Calculated properties

According to LDA, BaGe3 [R-3m] (remark: doubtful: it includes the strain energy of another functional's geometry) has an E_f of -0.3 eV atom⁻¹.

According to GFN1-xTB (tight binding), tetragonal ordered BeTe0.5Se0.5 [P-4m2, tetragonal] has an average volume per atom of 19 Å^3/atom.

At the MACE-MPA-0+D3(BJ) (machine-learned potential) level, tetragonal I4 La3 O4 Y1 [I4mm, tetragonal] shows a polycrystalline shear modulus in the Voigt-Reuss-Hill approximation of 26.50 GPa, a Young's modulus E in the Hill approximation of 63.71 GPa, a Γ-point frequency of the computational cell's topmost phonon branch of 503.4 1/cm, a mixing enthalpy with respect to P4/nmm LaOI and P4/nmm YOI of 11.03 meV per atom and a Hill-averaged Poisson ratio of 0.202.

At the PBE level, a neutral Ge vacancy (site 2 of 4) in SiGe [P1] (32-atom cell) shows an avg. 1NN radial relaxation around the defect (+ outward, − inward) of -0.284 Å and a largest displacement of a host atom of 0.550 Å.

At the r²SCANh level, orthorhombic ordered ZnS0.75Se0.25 [Amm2, orthorhombic] shows a calculated band gap of 2.8 eV.

According to HSE06@PBE, a neutral Ge antisite on the Si site (Ge_Si) (site 7 of 9) in monoclinic ordered Ge0.1Si0.9 [Cm, monoclinic] (30 atoms per supercell) has a calculated largest spacing between adjacent energy levels near the Fermi level of 1.263 eV and a calculated E_gap (HOMO-LUMO) of 1.263 eV.

According to PBE, a (11-20) slab of hexagonal Sc1 Y1 [P-6m2, hexagonal] (13.8 Å thin film) (remark: doubtful: it includes the strain energy of another functional's geometry) has a specific surface energy of 1.2 J m⁻².

According to r²SCAN, Pb at the Sc position (Pb_Sc) in rhombohedral Bi1 O3 Sc1 [R3c, rhombohedral] (1 of 6 replaced) has a substitution energy of 8.0 eV.

At the PBEsol level, the (110) surface of Na2Mg2SbAs [Pmma] (4.5 Å film) shows an ionization energy of 3.7 eV.

At the PBEsol level, a neutral Sn interstitial in SnSi5Ge6 [Pmm2] (24-atom cell, from the pure elements) shows a ΔEf of 2.8 eV.

According to PET-MAD-S 1.6 (machine-learned potential), Na [Fm-3m] has an average volume per atom of 38 Å^3/atom. Measurements on Na (Im-3m) find a volume of 37.71 Å³/atom (5 K, diffraction).

At the PBE level, In4AlP3As2 [R3m] (remark: doubtful: it includes the strain energy of another functional's geometry) shows an E_f of -0.3 eV atom⁻¹.